| compound | symmetry | system | theory | result | measured |
|---|---|---|---|---|---|
| SrCa3FePtO8 | Amm2 | - | r2SCAN | magnetic moment 0.3 μ_B/atom | - |
| Y4Au3Zn | Pmm2 | v_Au[0] (site 2 of 3), 32-atom simulation cell | r²SCAN+SOC | density of states within about 0.4 eV of the Fermi energy 0.749 states/eV per atom | - |
| B-Ta2O5 | - | - | HSE06 | computed max. energy gap near EF 4.640 eV; computed energy separation between the highest filled and lowest empty states 4.640 eV | Ta2O5 (Amm2): band gap 4.0 eV (powder, diffuse reflectance) |
| Pt2CuZn | P4/mmm | Pd_Cu, 1 of 8 replaced | PBEsol | substitutional energy 0.4 eV | - |
| AgCu | Cmmm | - | EAM (force field) | Hill-averaged shear modulus GH 34.84 GPa; Hill Young's modulus EH 95.74 GPa; νH 0.374; isotropic aggregate VP 4.199 km s⁻¹; speed of sound (shear waves, polycrystal) 1.885 km s⁻¹; Debye temperature from elastic constants 259.5 K | - |
| LiCaAs | Pnma | (001) slab, 3.9 Å thick layer | r2SCAN | computed band gap 1.2 eV | - |
| HgAl2Te4 | I-4 | In substituting for Al (site 2 of 2), 1 in 10 | CAM-B3LYP | computed max. energy gap near EF 4.527 eV; computed energy separation between the highest filled and lowest empty states 4.527 eV | - |
| Sc4RhPd2Ga | R-3m | (10-10) surface, 4.0 Å film | PBEsol | density of states within about 0.2 eV of the Fermi energy 0.765 states/eV per atom | - |